Compound	Space group	Case	Theory	Volume [Å³/atom]	expt.
tetragonal AlVO4	#113	P = 16 GPa	PBEsol	8.8	-
monoclinic Cd3HgSTe3	#6	ε_biax = +1% in the (100) plane	PET-OMAD-S (machine-learned potential)	32.2	-
Ta2Nb4S15	Cm	-	PBEsol	22.4	-
L10 NiFe	-	-	LDA	10.5	volume 11.49 Å³/atom (diffraction)